We ran r2SCAN on V$_{2}$Pd in P4/nmm, tetragonal (at a pressure of 4 GPa) and found that its DOS near E$_{F}$ (about ±0.2 eV) is 0.849 states/eV per atom.
When YAt$_{3}$ in Cmcm, orthorhombic is calculated with rVV10, the ΔH$_{f}$ is -1.33 eV per atom.
When In$_{3}$AlP$_{4}$ in I$\bar{4}$2m, tetragonal is calculated with PET-OMat-S (machine-learned potential), the cell volume per atom is 24.8 Å³ per atom.
When ZrTiZnGa in I$\bar{4}$m2, tetragonal is calculated with r²SCAN+SOC, the DOS near E$_{F}$ (about ±0.2 eV) is 0.754 states/eV per atom and the Fermi-surface average of v$_{F}$ is 3.264 10⁵ m/s.
We ran r2SCAN on PtAl$_{7}$ in P$\bar{1}$, triclinic and found that its cell volume per atom is 15.4 Å³ per atom.
When KAgC$_{2}$ in P4/mmm, tetragonal is calculated with PBE0 (remark: without LO-TO splitting), the ω$_{max}$(Γ) is 2055 cm⁻¹. Experiment gives it a highest zone-centre phonon of 1963 cm⁻¹ (Raman).
When MgLa$_{2}$VO$_{6}$ in R$\bar{3}$, rhombohedral is calculated with r²SCAN+D3(BJ), the ΔH$_{f}$ is -3.39 eV per atom.
We ran HSE06 on Sr$_{2}$PN in Cm, monoclinic and found that its ΔH$_{f}$ is -0.55 eV per atom.
We ran MACE-MPA-0 (machine-learned potential) on Ga$_{3}$AlSb$_{3}$As in Cm, monoclinic and found that its cell volume per atom is 28.2 Å³ per atom.
We ran HSE06 on Ni6Ge2Si in P-62m (+2% biaxial strain in the (0001) plane) and found that its DOS near E$_{F}$ (about ±0.2 eV) is 0.207 states/eV per atom.
We ran PBEsol on RbScGeCl6 in P312 (-2.25% biaxial strain in the (10-10) plane) and found that its theoretical min. direct gap is 3.101 eV.
We ran HSE06 on Ga$_{3}$P$_{2}$As in Imm2, orthorhombic and found that its theoretical min. direct gap is 2.384 eV.